Compound & Symmetry & Case & Method & Remark & Result & experiment \\
\hline
LuCuZnAs2 & P3m1 & - & r2SCAN & - & cell volume per atom 18.9 A^3/atom & - \\
Sc-Rh-Pd compound Sc5RhPd4 & No. 123 & -2% biaxial strain in the (100) plane & r2SCAN-L & - & theoretical electronic band gap 0.00 eV & - \\
epsilon-iron & - & - & GW (G0W0 from PBEsol) & - & theoretical electronic band gap 0.00 eV & Fe (Im-3m): band gap 0 eV (a metal, no gap) \\
CaBaTi2O6 & P4mm & - & r2SCAN & doubtful & harmonic average of the effective mass of holes over crystal directions 1.475 m0 & - \\
MoGe3S4Se4 & No. 156 & - & LDA & - & theoretical electronic band gap 0.00 eV & - \\
Zn3AsCl3 & Pm & - & PET-OMAD-S (machine-learned potential) & - & minimum optical phonon frequency ω_min at the Γ point (imaginary modes negative) 45.64 cm-1 & - \\
Ba4AgAu2Bi & R3m & R3m order with 50% unlike pairs & r2SCAN & - & cell volume per atom 34.7 A^3/atom & - \\
spinel zinc gallate & No. 227 & +1.6% uniaxial strain along [001], other dimensions held & GFN1-xTB (tight binding) & - & strain energy per atom 1.085 meV atom⁻¹; uniaxial normal stress (compression negative) 1.821 GPa & - \\